GeSb₂Se₂Te₂, 2D form, uniaxially strained in-plane by +1%, normal to a shortest lattice vector | rVV10 | computed E_g (direct) 0.473 eV
brookite TiO₂ (Pbca, #61), ε_biax = -1.6% in the (010) plane | PBE0 | computed E_g (direct) 4.638 eV [measured: unstrained TiO2 (brookite, Pbca): band gap 3.0 eV]
hexagonal GaN | AM05 | computed E_g (direct) 1.739 eV [measured: band gap 3.45 eV (hexagonal)]
pyrochlore Y₂Ge₂O₇ (Fd3̄m, #227) | PBE | computed E_g (direct) 3.190 eV
GaS (R3̄m, #166) | GW (G0W0@PBE) | computed E_g (direct) 2.609 eV [measured: GaS (3-layer polytype, R-3m): band gap 2.55 eV (film, room-temperature photoluminescence)]
YScBN₃ (Imm2, #44) | r2SCAN | computed E_g (direct) 1.149 eV
spinel CdIn₂O₄ (Fd3̄m, #227) | SCAN | computed E_g (direct) 1.350 eV
SiC (P6̄m2, #187), +2% strain along the [11̄00] axis, no transverse cell relaxation | rev-vdW-DF2 | computed E_g (direct) 1.727 eV [measured: unstrained SiC (cubic, F-43m): smallest direct gap 6.0 eV (300 K)]